DFT results

[rev-vdW-DF2] alpha-SnSe (Pnma), sheet, 1 layer: calculated smallest direct gap = 0.947 eV [experiment: bulk SnSe (orthorhombic layered Pmcn, Pnma): smallest direct gap = 1.05 eV (300 K, polarised white-light reflection/transmission)]
[PBE] Ruddlesden–Popper Cs2CdCl4 (I4/mmm), (100) surface, 8.1 Å film: surface energy = 0.15 J/m²
[rVV10] rhombohedral CrCl3, neutral Cl monovacancy, Cr-rich case, periodic cell with 32 atoms: defect formation energy = 1.20 eV
[PBE0@PBE] O2 Si1(110) surface (I-4), 6.3 Å thick layer: calculated band gap = 6.04 eV [experiment: bulk O2 Si1 (amorphous, fused silica): band gap = 9.0 eV (298 K)]
[PW91] Ni1 Ru1 Si4(101) surface (P4/mmm), 12.7 Å thick layer (remark: doubtful: it includes the strain energy of another functional's geometry): surface energy = 0.95 J/m²
[PBE0@PBE] Mg3 S4 Zn1 (Pm-3m): calculated widest gap near the Fermi level = 1.687 eV, calculated gap between filled and empty levels = 1.687 eV
[GW (G₀W₀@PBE)] CsRbSnCl6 (F-43m): calculated band gap = 5.10 eV
[HSE06@PBE] rutile MgF2, -1.6% biaxial strain in the (001) plane: calculated widest gap near the Fermi level = 9.213 eV, calculated gap between filled and empty levels = 9.213 eV [experiment: unstrained MgF2 (P42/mnm): band gap = 12.0 eV]
[PBE] Ge1 Mo3 Si5 (Cm): density of states within about 0.4 eV of the Fermi level = 0.149 states/eV per atom
[PET-OMat-S (machine-learned potential)] Hf2 N6 W3 Zr1 (P-6): volume = 11.8 Å³ per atom
[PBE] Ti2MnCo (P4/mmm): shear modulus (Hill average) = 78.59 GPa, Young's modulus (Hill average) = 205.5 GPa, elastic constant C11 = 328.0 GPa, elastic constant C12 = 105.8 GPa, elastic constant C13 = 97.74 GPa, elastic constant C33 = 339.5 GPa
[PBE] NaLaOSe (R3m) (remark: doubtful): hole mass (harmonic mean over directions) = 0.725 m_e
[r²SCAN] B2 N1 P1(11-20) surface (R3m), 5.8 Å thick layer: calculated smallest direct gap = 1.482 eV
[PBE] C1 Ta1 (I4/mmm), substitutional B on the C site, doped at 1 in 16, biaxially strained by -1.6% in the (001) plane: lattice constant a = 3.116 Å, lattice constant c = 4.507 Å, mean distance from the doped site to its 6 nearest neighbours = 2.226 Å, change in volume per atom = 0.314 %
[r²SCAN] Hf1 N4 Zr3 (Imm2), substitutional Cl on the N site (next to 2 Hf and 4 Zr), 12.5% Cl doping: density of states within about 0.4 eV of the Fermi level = 0.322 states/eV per atom
[PBE] Ge1 O4 Sn1(001) surface (P2_1/c), 9.9 Å thick layer: surface energy = 1.18 J/m²
[PBEsol] BSbO4 (I41/amd), (110) surface, 4.4 Å film: ionization potential = 8.03 eV
[r²SCAN] Ge1 Si2 Sn1 (P3m1), substitutional Al on the Si site (next to 1 Si and 3 Sn), on 1 of 18 sublattice sites (remark: doubtful): net spin moment of the cell = 0.379 μB, largest spin moment on one atom = 0.026 μB
[PBEsol] WMoS3Te, sheet (remark: doubtful): electron affinity = 4.33 eV
[SevenNet-0 (machine-learned potential)] Au2 Bi2 In1 Sn1(11-20) surface (R3m), 9.4 Å thick layer: surface energy = 0.23 J/m²
[PBE] matlockite-type BaFI (P4/nmm), Te substituting for I, 1 in 8: lattice constant a = 4.635 Å, mean distance from the doped site to its 18 nearest neighbours = 4.047 Å, change in volume per atom = 0.094 %
[PET-OMAD-S (machine-learned potential)] Pd (Fm-3m), (111) surface, 11.2 Å film: surface energy = 1.55 J/m² [experiment: Pd (fcc, Fm-3m): mean surface energy = 2.1 J/m²]
[BLYP] As1 Ga2 In1 Sb2 (P3m1): density of states within about 0.2 eV of the Fermi level = 0.077 states/eV per atom
[SevenNet-l3i5 (machine-learned potential)] Co3 Ge2 Nb3 Si1 (P-62m): volume = 14.1 Å³ per atom
[PBEsol] In1 N2 Sc1 (Cm): volume = 11.9 Å³ per atom
[r2SCAN+rVV10] 1T-HfS2 (P-3m1), sheet, 4 layers: ionization potential = 6.61 eV
[r²SCAN] Mg2CdZnO4 (Cm): mean electron mass = 0.26 electron masses
[PET-MAD-S 1.6 (machine-learned potential)] Rh2 S7 Ta2 Te1, atomically thin sheet: energy of mixing from TaRhTe4 and TaRhS4 as such sheets = -41.96 meV/atom
[GW (G₀W₀@PBE)] AlIn2GaAsP3 (Cm): calculated band gap = 1.58 eV
[LDA] In1 Tl5 Y2 (I4/mmm): density of states within about 0.4 eV of the Fermi level = 0.519 states/eV per atom
[HSE06@PBE] MgZnSe2, (11-20) film, about 10 Å thick, with O for the outermost Se: electron affinity = 3.34 eV
[PBEsol] Ni1 Pt1(100) surface (C2/m), 4.4 Å thick layer: net moment = 0.59 μB per atom